Simulation summary

Compound; Symmetry; Case; Method; Remark; Result; measured
ScAlN2; Pmc2_1; -; PBEsol; -; "lattice constant a 3.397 Å; lattice constant b 6.102 Å; lattice constant c 4.517 Å; density 3.546 g/cm³; mean distance to the nearest neighbour 1.937 Å; shortest distance from Al to its first shell of neighbours 1.872 Å"; -
CuInSiS4; I-4; -; PBEsol; -; "shear modulus (Hill average) 22.84 GPa; Young's modulus (Hill average) 58.67 GPa; elastic constant C11 66.90 GPa; elastic constant C12 26.12 GPa; elastic constant C13 39.88 GPa"; -
BeHgGeS4; I-4; on the lattice of BeHgGeSe4; r2SCAN; -; lowest optical phonon at the zone centre (negative if imaginary) 41.14 cm⁻¹; -
Ge2Si5C; Amm2; -; r2SCAN; -; density of states within about 0.4 eV of the Fermi level 0.071 states/eV per atom; -
PdS2Cl6; P-1; at 3 gigapascals; r2SCAN+D3(BJ); "doubtful: it relaxed to a cell whose proportions differ from the given one's by over 8%; without LO-TO splitting"; highest zone-center phonon 506 cm-1; -
Y2C electride; R-3m; +0.8% biaxial strain in the (0001) plane; HSE12s; -; lowest optical phonon at the zone centre (negative if imaginary) 128.7 cm⁻¹; -
PdPt7Si4; I-42m; -; r2SCAN; -; formation energy -0.8 eV/atom; -
Cu2CaGeS4; I-42m; -; PBEsol; -; "elastic constant C13 61.70 GPa; elastic constant C33 60.41 GPa; elastic constant C44 20.99 GPa; Poisson's ratio (Hill average) 0.393; longitudinal speed of sound in a polycrystal 4.792 km/s; transverse speed of sound in a polycrystal 2.013 km/s"; -
MgYScPt2; I-4m2; +1% biaxial strain in the (001) plane; PBEsol; -; lowest optical phonon at the zone centre (negative if imaginary) 63.01 cm⁻¹; -
SrNiAlGe2; I4mm; -; r2SCAN+rVV10; -; formation energy -0.5 eV/atom; -
AuBS2; P21; -; evGW0@PBEsol; -; calculated band gap 1.5 eV; -
Cd5MgSe3Te3; P3m1; -; r2SCAN; -; "lowest optical phonon at the zone centre (negative if imaginary) 19.47 cm⁻¹; mean lattice thermal conductivity at 300 K 3.861 W/(m K); mean lattice thermal conductivity at 300 K with a single isotope of each element 3.923 W/(m K)"; -
lutetium oxyiodide (LuOI); P4/nmm; -; r2SCAN+D3(BJ); -; formation energy -3.1 eV/atom; -
Ta2NbGe2; P4/mbm; -; MS-PBEl; -; formation energy -0.4 eV/atom; -
CuZn3Te4; P-43m; biaxial ε∥ = -2%, (110) plane; TM; -; density of states within about 0.2 eV of the Fermi level 0.484 states/eV per atom; -
strontium hafnate (SrHfO3); Cmcm; biaxial ε∥ = +3%, (001) plane; optB88-vdW; -; calculated smallest direct gap 3.096 eV; SrHfO3 (Pnma): band gap 6.1 eV (film, spectroscopic ellipsometry)
V2CuC; R-3m; constrained to the V2RhC lattice; HSE06; -; "density of states within about 0.2 eV of the Fermi level 0.540 states/eV per atom; mean Fermi velocity 3.955 10⁵ m/s"; -
Pb6MgSe7; I4/mmm; -; PBEsol; -; hole mass (harmonic mean over directions) 0.187 m_e; -
GaAlS2Se; Cm; under biaxial strain of +1% in the (100) plane, other dimensions fixed; HSE06; without LO-TO splitting; highest zone-center phonon 498 cm-1; -
Be2Cd3STe4; Imm2; -; HSE06; -; formation energy -0.6 eV/atom; -
Ba2HoSbO6; Fm-3m; -; PBEsol; not the ground state; lowest optical phonon at the zone centre (negative if imaginary) -70.18 cm⁻¹; -
tungsten oxytribromide (WOBr3); C2/m; uniaxial strain ∥ [100]: +2%; LDA; -; calculated band gap 0.0 eV; -
Ba2OsInO6; Fm-3m; -; r2SCAN; not the ground state; largest spin moment on one atom 1.601 μB; -
ZnCdAl3GaO8; P-1; -; PBEsol; -; "highest zone-centre vibration of the computed cell 712.3 cm⁻¹; energy of mixing from ZnCdGa4O8 and ZnCdAl4O8 in the C2/m structure 10.55 meV/atom"; -